When Y2ScAlO6 (P-6m2, #187) (at 6 GPa) is calculated with GGA-PBEsol, the atomic volume is 12.1 Å^3/atom.

We ran CHGNet 0.3.0+D3(BJ) (machine-learned potential) on BaSrHf2O6 (P4/mmm, #123) and found that its atomic volume is 14.3 Å^3/atom.

We ran GW (G0W0@LDA) on BaAlSiH (P3m1) (-0.8% biaxial strain in the (0001) plane) and found that its theoretical band gap is 1.00 eV.

We ran LDA on BrF3 (Cmc21, #36) (remark: doubtful: it relaxed to a cell whose proportions differ from the given one's by over 8%) and found that its atomic volume is 13.9 Å^3/atom. Experiment gives it a volume of 16.07 Å³/atom (diffraction).

When ZrW2TiSi4 (Pm, #6) is calculated with GGA-PBE (remark: doubtful: it includes the strain energy of another functional's geometry), the formation energy from the elements is -0.36 eV atom⁻¹.

When ordered Sc0.5In0.5N (R-3m, #166) is calculated with LDA, the average ε_∞ is 9.419.

We ran MACE-MPA-0 (machine-learned potential) on Ga6AlP4As3 (R3m) and found that its single-crystal elastic constant C44 is 36.16 GPa.

When NbNiAl2 (Fm-3m, #225) (at 4.5 GPa) is calculated with GGA-PBE, the atomic volume is 14.2 Å^3/atom.